HSE06 gives Rb3Np2PuTe6 [P-31m] a computed least direct gap of 2.01 eV.
r²SCAN+U gives Mg3FeO6 [R-3] a volume of 10.3 Å³ per atom.
HSE06 gives FeTe6O13 [P-1] a computed least direct gap of 2.58 eV and a computed band gap with spin-orbit coupling of 2.51 eV.
r²SCAN gives CrAl<sub>7</sub> [Fm-3m] an absorption of a small sphere in water (400 to 700 nm) of 7.9 μm²/μm³ and an absorption of a small sphere in water (700 to 1350 nm) of 2.6 μm²/μm³.
r²SCAN+rVV10 gives Rb<sub>3</sub>PbGe<sub>2</sub>Cl<sub>9</sub> [P-3m1] an energy above hull of 64 meV/atom, a cohesive energy of 3.29 eV/atom, a density of 3.39 g/cm³ and a formation energy with spin-orbit coupling of -1.566 eV/atom.
When (H3O)2SnCl6·8H2O (P21/c) is measured, the volume is 11.61 Å³/atom (diffraction). r²SCAN+rVV10 gives (H<sub>3</sub>O)<sub>2</sub>SnCl<sub>6</sub>·8H<sub>2</sub>O [P2<sub>1</sub>/c] a volume of 11.0 Å³ per atom.
r²SCAN+rVV10 predicts that C<sub>6</sub>H<sub>4</sub>Cl<sub>3</sub>N [P2<sub>1</sub>] has an energy above hull of 221 meV/atom, a cohesive energy of 4.73 eV/atom and a density of 1.83 g/cm³.
r²SCAN predicts that Ni<sub>4</sub>Cu [I4/m] has a shear modulus of 93.8 GPa, a Young's modulus of 245 GPa, a Poisson ratio of 0.30, a density of 9.28 g/cm³, a hydrostatic bulk modulus of 207 GPa and a universal anisotropy index of 0.97.
r²SCAN predicts that KAu(NO<sub>3</sub>)<sub>4</sub> [P2<sub>1</sub>/c] has a distance to the next valence band of 0.00 eV.
r²SCAN predicts that Hf<sub>3</sub>Ni<sub>2</sub>RhGa<sub>3</sub> [P-62m] has a quadrupole coupling size (Ga) of 14.9 MHz and a highest NQR line (Ga) of 7.46 MHz.
r²SCAN predicts that Ca<sub>4</sub>YPd<sub>5</sub> [P4/mmm] has a reflectance (450 nm) of 45 %, a reflectance (550 nm) of 64 %, a reflectance (633 nm) of 71 % and a reflectance (650 nm) of 72 %.
r²SCAN gives Zr<sub>3</sub>InS [Cmcm] a plasma frequency of 3.05 eV, a rms Fermi velocity of 3.60 ×10⁵ m/s, a resistivity times mean free path of 20.3 ×10⁻¹⁶ Ω m², a lowest plasma frequency of 2.32 eV, a highest plasma frequency of 4.13 eV and a resistivity times mean free path along best axis of 12.2 ×10⁻¹⁶ Ω m².
r²SCAN predicts that Hf<sub>3</sub>PtC [Cmcm] has a states at Fermi level with spin-orbit coupling of 0.49 per eV per atom and a cohesive energy with spin-orbit coupling of 7.16 eV/atom.
r²SCAN+rVV10 predicts that CsAg<sub>2</sub>CuS<sub>2</sub> [C2/m] has a mean electron effective mass of 0.55 electron masses.
r²SCAN predicts that 119Sn Mössbauer spectroscopy of Ti<sub>3</sub>Ru<sub>2</sub>Sn<sub>3</sub> [P-62m] has an isomer shift against CaSnO3 or SnO2 (Sn) of 1.74 mm/s, a quadrupole splitting (Sn) of 1.13 mm/s, a field gradient Vzz (Sn) of -13.0 ×10²¹ V/m² and a field gradient's asymmetry (Sn) of 0.53.
r²SCAN+U gives Fe<sub>2</sub>Ti<sub>2</sub>O<sub>7</sub> [C2/m] an elastic constant (C46) of 2.8 GPa.
r²SCAN predicts that LiEuF3 [Pm-3m] has a formation energy of -3.69 eV per atom.
r²SCAN predicts that ZrMnP [P21/m] has a mean Bader basin volume (Zr) of 13.7 Å³, a mean Bader basin volume (Mn) of 12.4 Å³ and a mean Bader basin volume (P) of 18.9 Å³.
r²SCAN gives ScAsO<sub>4</sub> [Cmcm] a nearest neighbours (As–O) of 1.66 Å and a nearest neighbours (Sc–O) of 2.03 Å.
r²SCAN+rVV10 gives C<sub>7</sub>H<sub>16</sub>B<sub>9</sub>N [Cc] an electrons per atom (filled shells, N 2p) of 3.4 and a band centre from the valence band top (filled shells, N 2p) of -7.43 eV.
r²SCAN gives MgPt<sub>2</sub>P [Pnma] a states at the Fermi level of 0.22 per eV per atom.
r²SCAN gives Hf<sub>2</sub>Mn<sub>2</sub>In [Cmmm] an electrons per atom (filled shells, Hf 5d) of 3.2, a band centre from the Fermi level (filled shells, Hf 5d) of -2.19 eV, an electrons per atom (filled shells, Mn 3d) of 5.6, a band centre from the Fermi level (filled shells, Mn 3d) of -2.87 eV, an electrons per atom (filled shells, In 5s) of 1.1 and a band centre from the Fermi level (filled shells, In 5s) of -6.28 eV.
r²SCAN gives Y<sub>4</sub>Si<sub>3</sub> [I-43d] a states at the Fermi level per eV per atom of its element (Y 4d) of 0.10 and a states at the Fermi level per eV per atom of its element (Si 3p) of 0.007.
r²SCAN predicts that PdZnAl3 [Cmce] has a colour CIELAB (L*) of 88, a colour CIELAB (a*) of 1, a colour CIELAB (b*) of -1 and a colour CIELAB (C*) of 1.
r²SCAN+U predicts that AgFeO<sub>2</sub> [C2/c] has an electron mass (at 7° from the normal to the bc plane) of 0.90 m_e, an electron mass (along b) of 1.4 m_e and an electron mass (at 7° from c) of 2.7 m_e.
r²SCAN predicts that Sc<sub>11</sub>Mg<sub>9</sub>Co<sub>4</sub> [Cmmm] has a site moments (Co) of 1.39 μB.
r²SCAN+rVV10 predicts that Rb<sub>2</sub>AgH<sub>3</sub> [Fmmm] has a nearest neighbours (Ag–H) of 1.73 Å and a nearest neighbours (Rb–H) of 2.87 Å.
r²SCAN gives BaVF<sub>7</sub> [P2<sub>1</sub>/m] a volume of 13.6 Å³ per atom.
r²SCAN gives LaVON [P4/nmm] a nearest neighbours (V–N) of 2.00 Å and a nearest neighbours (La–O) of 2.35 Å.
r²SCAN+U gives BiMnO(PO<sub>4</sub>) [P-1] a mean Bader charge (Bi) of 1.98 e, a mean Bader charge (Mn) of 1.60 e, a mean Bader charge (P) of 3.86 e and a mean Bader charge (O) of -1.49 e.
r²SCAN+rVV10 predicts that C18H15AgN4O4 [P-1, no. 2] has an elastic constant (C11) of 39.5 GPa, an elastic constant (C12) of 18.9 GPa, an elastic constant (C13) of 11.1 GPa, an elastic constant (C22) of 19.3 GPa, an elastic constant (C23) of 8.5 GPa and an elastic constant (C33) of 24.4 GPa.
r²SCAN predicts that K<sub>2</sub>NaAlO<sub>3</sub> [Cmme] has a computed least direct gap of 3.97 eV.